Calculated properties

CsRbPb2STe2 in Cm, #8, +5.4% [001]/[010] shear strain
functional: r²SCANh
calculated smallest direct gap: 1.881 eV

AgTlSSe in I2_12_12_1, #24
functional: HSE06
calculated smallest direct gap: 0.198 eV

BaSrGe in F-43m
functional: LDA
remark: doubtful: the gap is so narrow that the bands may be crossed or inverted
calculated smallest direct gap: 0.130 eV

AuO in I41/a
functional: r²SCAN+rVV10
calculated smallest direct gap: 0.822 eV

LaScTa2O8 in C2, -3% biaxial strain in the (100) plane
functional: RS-DDH
calculated smallest direct gap: 5.847 eV

ordered Ta0.5Nb0.5SbO5 in Amm2, #38
functional: HISS
calculated smallest direct gap: 6.162 eV
hole mass (harmonic mean over directions): 9.181 m_e
shear modulus (Hill average): 36.29 GPa
Young's modulus (Hill average): 96.43 GPa
Poisson's ratio (Hill average): 0.329
longitudinal speed of sound in a polycrystal: 5.424 km/s

ordered PbS0.25Se0.5Te0.25 in P4/mmm, #123, -1% isotropic strain within the (001) plane
functional: ωB97X
calculated smallest direct gap: 4.117 eV

Ga3Al2BAs6 in P3m1, #156, -0.8% isotropic strain within the (0001) plane
functional: r2SCAN
calculated smallest direct gap: 0.370 eV

BaGa2Se2Te2 in Cccm, #66
functional: r2SCAN
calculated smallest direct gap: 1.471 eV

Ge2STe in Pmn21
functional: HSE06
calculated smallest direct gap: 1.159 eV

ordered Ga0.75Al0.25P0.5Sb0.5 in Cmm2, #35, under uniaxial strain of +4.5% in the [001] direction, other dimensions fixed
functional: GW (G0W0 from HSE06)
calculated smallest direct gap: 0.923 eV

delafossite ScCuO2 in R-3m
functional: evGW0@PBEsol
calculated smallest direct gap: 3.904 eV
measured: optical gap 3.88 eV (3-layer polytype, powder, UV-vis absorption spectra)